Computed values

Compound, Space group, Case, Functional, Remark, Result, lab value
tetragonal Au2VNb2, I4/mmm, "manganese-for-vanadium substitution, 1 out of 5", DFT-PBEsol, -, energy of substitution 0.33 eV, -
rhombohedral CuNiCo5, R3m, "(11-20) face, 6.1 Å thick film", DFT (r2SCAN), -, electron work function 4.47 eV, -
hexagonal Mn3Ge, P63/mmc, -, DFT (r2SCAN), -, net magnetic moment μ 2.60 μ_B/atom, "Mn3Ge (D0_22, I4/mmm): saturation moment per atom = 0.23 μB (298 K, composition Mn3.4Ge)"
Mn2PbBr6, -, "tellurium-for-bromine substitution (next to 3 Mn) in a sheet, 1 out of 18", DFT (r2SCAN), -, electron work function 5.81 eV, -
orthorhombic FeSmO3, Pnma, -, DFT-PBEsol, -, formation energy from the elements -2.30 eV per atom, "formation enthalpy = -1355 kJ/mol (298.15 K, solid-state electrochemical cells and DSC)"
rhombohedral Ni7W6, R-3m, "(10-11) face, 12.1 Å thick film", r2SCAN+rVV10, -, DOS within ~0.2 eV of E_F 1.083 states/eV per atom, -
monoclinic TlLa2NaSe2S2, P2/m, -, DFT (r2SCAN), -, volume per atom 29.6 Å^3/atom, -
rhombohedral In6PAs5, R3, -, PET-OMAD-S+D3(BJ) (machine-learned potential), -, incompressibility 61 GPa, -
Sn7Ge7Si2, P3m1, "In substituting for Ge (site 3 of 7), 1 in 21", DFT (r2SCAN), -, energy of substitution 0.46 eV, -
hexagonal ZnCo3, P-6m2, "nickel-for-cobalt substitution (next to 12 Co), doped with 3.7% nickel", DFT (r2SCAN), -, "a-axis length 2.527 angstrom; cell length c 8.201 angstrom; ⟨d_NN⟩ (dopant site, 12-fold coordination) 2.491 angstrom; ΔV/V (per-atom volumes) -0.040 %", -
rhombohedral ordered Ga0.875Al0.125P0.5As0.5, R3m, "neutral missing arsenic atom (site 1 of 4), 48-atom supercell", hybrid DFT (HSE06), doubtful, calculated widest band gap in the vicinity of the Fermi level 0.534 eV; total spin magnetic moment of the cell 1 μB; maximum atom-resolved spin moment 0.128 μB, -
LaZn2As2, P-3m1, "(10-11) surface, 9.7 Å film", WC, doubtful: it includes the strain energy of another functional's geometry, surface energy per unit area 0.54 J/m2, -